Simulation summary

| Compound | Space group | System | Method | Remark | Result | observed |
|---|---|---|---|---|---|---|
| Cr₈Al | C2/m | - | DFT (r2SCAN) | doubtful: the reference from which the result counts may be unsound | formation energy per atom 0.22 eV atom⁻¹ | - |
| Pb₂Cd₃SeTe₄ | Immm | - | EV93 | - | electronic DOS in a window of about ±0.2 eV centered on the Fermi energy 0.181 states/eV per atom | - |
| Nb₁₅Al | Pm3̄m | - | DFT (r2SCAN) | - | cell volume per atom 17.9 Å^3/atom | - |
| Sc₄CAs₂ | I4/mmm | - | PET-OMat-S (machine-learned potential) | - | bulk modulus B 90 GPa | - |
| MnSn₆ | Cmcm | - | mBEEF | doubtful: it includes the strain energy of another functional's geometry | formation energy per atom 0.14 eV atom⁻¹ | - |
| Pb2Se3 | R-3c | +1% biaxial strain in the (0001) plane | r2SCAN+rVV10 | - | electronic DOS in a window of about ±0.2 eV centered on the Fermi energy 0.807 states/eV per atom; E_strain 0.768 meV per atom; mean in-plane stress σ_∥ (positive = tensile) 0.441 GPa | - |
| C10H6As4O4 | Fmmm | +2.4% biaxial strain in the (001) plane, other dimensions held | r2SCAN+D3(BJ) | - | electronic DOS in a window of about ±0.4 eV centered on the Fermi energy 0.049 states/eV per atom | - |
| C₄H₆N₂O₄ | P1̄ | at a pressure of 2 GPa | PET-MAD-S 1.6+D3(BJ) (machine-learned potential) | - | cell volume per atom 8.0 Å^3/atom | C4H6N2O4 (P-1) at ambient pressure: volume 9.08 Å³/atom (150 K, diffraction) |
| Y2Si2O7 | P21/m | +6.75% shear strain between [001] and [010] | DFT (r2SCAN) | - | E_strain 15.03 meV per atom; shearing stress 5.493 GPa | - |
| Sc₂CoSiGe | C2/m | - | r2SCAN+rVV10 | doubtful: it includes the strain energy of another functional's geometry | formation energy per atom -0.86 eV atom⁻¹ | - |
| C₈H₁₂N₄ | P1̄ | - | SCAN0 | - | calculated direct band gap 5.975 eV | - |
| CoNiCuAl | P4mm | - | rev-vdW-DF2 | - | electronic DOS in a window of about ±0.2 eV centered on the Fermi energy 0.901 states/eV per atom; mean carrier speed at the Fermi energy 2.416 10⁵ m/s; degree of spin polarisation around E_F -52.79 %; maximum atom-resolved spin moment 1.443 Bohr magnetons | - |